Calculated properties

HSE06 predicts that cuspidine-type Ga2Pr4O9 (remark: 4f levels left out) has a calculated Eg of 5.15 eV. r²SCAN gives Pd3Co (#25) a calculated Eg of 0.00 eV. r²SCAN predicts that MnYLi2Se4 (#10) has a calculated Eg of 0.00 eV. HSE06 gives Na2BiAcF8 (Pmmm) a calculated Eg of 6.18 eV. HSE06 gives C20H14ClNO2 (P-1) a calculated Eg of 2.99 eV. HSE06 predicts that C13H10CuN2O4 (#4) has a calculated Eg of 3.76 eV. HSE06 predicts that C17H12FNO3 (#4) has a calculated Eg of 3.63 eV. r²SCAN predicts that CuAg3S2 (#88) has a calculated Eg of 1.35 eV. Measurements on CuAg3S2 (jalpaite, I41/amd) find an optical gap of 1.05 eV (optical reflectance). HSE06 gives NpY2Rb2S6 (#12) a calculated Eg of 3.04 eV. HSE06 gives VHgTeO6 (#15) a calculated Eg of 2.90 eV. HSE06 predicts that Fe2ZnC (R3m) has a calculated Eg of 0.00 eV. HSE06 predicts that MnAgAs2O7 (#5) has a calculated Eg of 1.50 eV. HSE06 predicts that BaAuTeF (P4/nmm) has a calculated Eg of 1.46 eV. r²SCAN gives YAg3Zn2 (P63/mmc) a calculated Eg of 0.00 eV. r²SCAN predicts that V5Mn4Ir (P4/mmm) has a calculated Eg of 0.00 eV. HSE06 predicts that C13H19ClO3 (P-1) has a calculated Eg of 5.34 eV. HSE06 predicts that UYF6 (#225) has a calculated Eg of 2.19 eV. HSE06 predicts that monoclinic cobalt diarsenide has a calculated Eg of 0.28 eV. As measured, it has a band gap of 0.35 eV (thermal gap, approximate). HSE06 gives CuHoS2 (#62) (remark: 4f levels left out) a calculated Eg of 2.62 eV. HSE06 predicts that KUTiTe5 (Pmma) has a calculated Eg of 0.00 eV. HSE06 gives VMgP2O7 (#2) a calculated Eg of 4.27 eV. HSE06 predicts that HgBaSe2 (#26) has a calculated Eg of 1.56 eV. As measured, it has a band gap of 1.56 eV (optical diffuse reflectance spectroscopy). HSE06 predicts that La2Rh5Cu2Sb (P4/mbm) has a calculated Eg of 0.00 eV. HSE06 predicts that BiYO3 (#148) has a calculated Eg of 3.86 eV. Measurements on BiYO3 (defective fluorite-type cubic, Fm-3m) find a smallest direct gap of 3.6 eV (film, spectroscopic ellipsometry and optical transmission).